First-principles data

AgLi₂Sn (#216) by r2SCAN => V/N 17.5 Å³ per atom; vs expt.: volume = 17.58 Å³/atom (diffraction)
LaTe2 (Pma2) by r2SCAN => V/N 32.6 Å³ per atom; vs expt.: LaTe2 (P4/nmm): volume = 31.74 Å³/atom (diffraction)
Ge(TeO3)2 (P21/c) by HSEsol => V/N 14.8 Å³ per atom; vs expt.: volume = 14.81 Å³/atom (293 K, diffraction)
ordered Cd₀.₅Zn₀.₅Te₀.₂₅Se₀.₇₅ (#5) by r2SCAN+rVV10 => V/N 26.6 Å³ per atom